Within SCAN, NiFe (R-3m) is found to have a net magnetic moment of 1.7 μB/atom. Experiment gives NiFe (alloy, Fm-3m) a saturation moment per atom of 1.64 μB (magnetic induction).
AgPbF6 (P-1) was studied in DFT-PBE, where its density equals 4.984 g/cm³, its mean distance to the nearest neighbour equals 2.087 Å, its lattice constant a equals 5.598 Å, its lattice constant b equals 5.716 Å, its lattice constant c equals 5.905 Å and its mean distance from the Pb site to its 6 nearest neighbours equals 2.117 Å.
wurtzite gallium phosphide was studied in GW (G₀W₀@PBE), where its theoretical band gap equals 2.0 eV. Measurements on GaP (P63mc) find a band gap of 2.19 eV (nanostructure, film, 10 K, photoluminescence excitation).
Within DFT-r2SCAN, LaIr3Si2 (P6/mmm) (at 5 GPa) is found to have a lattice constant a of 5.586 Å, a lattice constant c of 3.645 Å, a density of 13.01 g/cm³, a mean distance to the nearest neighbour of 2.565 Å, a shortest distance from Si to its first shell of neighbours of 2.433 Å and a longest distance from Si to its first shell of neighbours of 2.433 Å.
Co₃NiSi₈ (Cmmm) (+1% [100] uniaxial strain) was studied in DFT-PBE, where its theoretical band gap equals 0.0 eV.
Within PBE+D2, NaCuO (I4/mmm) ((100) biaxial strain, ε = -4.5%) is found to have a theoretical band gap of 1.3 eV.
Within DFT (LDA), PtAg₂Au₃ (P4mm) (using the PtAg₂Cu₃ cell parameters) is found to have a theoretical band gap of 0.0 eV.
Within PBE+D3(BJ), In₆Ga₂Se₅S₃ (Pm) ((001) biaxial strain, ε = -2.4%) is found to have a longest distance from In to its first shell of neighbours of 2.769 Å and a strain normal to the (001) plane of 1.470 %.
Within DFT-PBEsol, TaSi₃C₄ (P3m1) is found to have a volume of 11 Å³/atom.
Cd₂LaSbO₆ (R3̄) was studied in DFT-PBEsol, where its lowest optical phonon at the zone centre (negative if imaginary) equals 70.11 cm⁻¹, its mean electronic relative permittivity equals 4.692 and its long-wavelength refractive index (mean over directions) equals 2.166.
Within DFT-r2SCAN, In₂Mn₂N₃Cl₃ (P6̄m2) is found to have a density of states within about 0.2 eV of the Fermi level of 0.128 states/eV per atom, a spin polarisation near the Fermi level of 37.25 % and a largest spin moment on one atom of 3.806 μB.
Within DFT-PBE, V₃Cr₁₂Ni₈B₆ (Fm3̄m) is found to have a volume of 10 Å³/atom.
SrPbTi₂O₆ (P4/mmm) ((001) biaxial strain, ε = +0.75%) was studied in DFT-PBEsol, where its energy relative to the unstrained cell equals 1.531 meV/atom and its mean in-plane stress, positive in tension equals 2.653 GPa.
Within SevenNet-l3i5 (machine-learned potential), LiAg2P (Fm-3m) is found to have a lowest optical phonon at the zone centre (negative if imaginary) of -81.37 cm⁻¹.
Within DFT-PBE, a sheet of GeCrTe3 (+1% biaxial strain in its plane) is found to have a net magnetic moment of 0.6 μB/atom.
AlB2-type titanium diboride (P6/mmm) (+3.38% [0001]/[11̄00] shear strain) was studied in SevenNet-0 (machine-learned potential) (remark: without LO-TO splitting), where its highest zone-center phonon frequency equals 795 cm-1.
CuVSSe (Pmm2) ((001) biaxial strain, ε = -0.5%) was studied in DFT (LDA), where its density of states within about 0.2 eV of the Fermi level equals 0.448 states/eV per atom, its mean Fermi velocity equals 2.529 10⁵ m/s, its spin polarisation near the Fermi level equals 98.75 %, its largest spin moment on one atom equals 2.197 μB, its energy relative to the unstrained cell equals 0.245 meV/atom and its mean in-plane stress, positive in tension equals -0.389 GPa.
Within DFT-PBEsol, TiMo₄ (R3̄m) (at 2 gigapascals) is found to have a volume of 16 Å³/atom.
ordered Mg₀.₅Hg₀.₅F₂ (Cmmm) ((100) biaxial strain, ε = +1.6%) was studied in HSE06@PBE, where its theoretical smallest direct gap equals 4.354 eV.
cubic lanthanum aluminate (Pm3̄m) (-3% [111] uniaxial strain) was studied in PBEsol+D3(BJ), where its theoretical band gap equals 3.2 eV. Measurements on unstrained LaAlO3 (R-3c) find a band gap of 5.6 eV (single crystal, optical measurement).
Within DFT-PBEsol, AuCu₂Cl₃ (Cmc2₁) is found to have a formation energy of -0.3 eV/atom.
Within DFT-PBEsol, Al₂PBi (P3m1) (ε_biax = +2.4% in the (112̄0) plane, all other strains zero) is found to have an energy relative to the unstrained cell of 12.22 meV/atom and a mean in-plane stress, positive in tension of 2.988 GPa.
Within MACE-MPA-0 (machine-learned potential), Ni2AuSn (Fm-3m) (remark: without LO-TO splitting) is found to have a highest zone-center phonon frequency of 162 cm-1.
Within DFT-r2SCAN, CoCu₂Pd₃In₆ (P2/m) is found to have a net magnetic moment of 0.1 μB/atom.
Within DFT-PBEsol, beta-quartz silica ((112̄0) biaxial strain, ε = -2.4%) is found to have a volume of 13 Å³/atom. Measurements on unstrained SiO2 (P6222) find a volume of 13.23 Å³/atom (diffraction).
Within DFT-PBEsol, copper(I) selenide (Cu₂Se) (Pn3̄m) (at 4.5 gigapascals) is found to have a lattice constant a of 5.040 Å, a density of 5.346 g/cm³, a mean distance to the nearest neighbour of 2.182 Å, a shortest distance from Se to its first shell of neighbours of 2.182 Å, a longest distance from Se to its first shell of neighbours of 2.182 Å and a change in volume of -6.188 %. In the lab, Cu2Se (berzelianite, Fm-3m) at ambient pressure shows a density of 6.835 g/cm³ (X-ray).
Ga3Al2Sb3As2 (R3m) was studied in DFT-r2SCAN (remark: doubtful: it includes the strain energy of another functional's geometry), where its formation energy equals -0.3 eV/atom.
Within DFT-r2SCAN, Sr₂TiLaO₆ (Fm3̄m) is found to have a formation energy of -3.0 eV/atom.
Within DFT (LDA), In₃Cl₂I (P6̄m2) (remark: doubtful: it includes the strain energy of another functional's geometry) is found to have a formation energy of -0.8 eV/atom.
Within DFT-PBEsol, HfGeSi4N8 (I-4) (+0.5% uniaxial strain along [001]) is found to have a mean transverse strain of -0.164 %.
Pt3Cu (Cmmm) (on the lattice of Pt3Pd) was studied in DFT-PBEsol, where its density of states within about 0.2 eV of the Fermi level equals 0.888 states/eV per atom.
alpha-bismuth ferrite (-2% [0001] uniaxial strain) was studied in PBE+U, where its net magnetic moment equals 0.0 μB/atom. In experiments on BiFeO3 (perovskite), the saturation moment per atom is 0.01 μB (in a saturating field, 5 K, weak ferromagnetism of canted antiferromagnet, epitaxial film, SQUID magnetometry).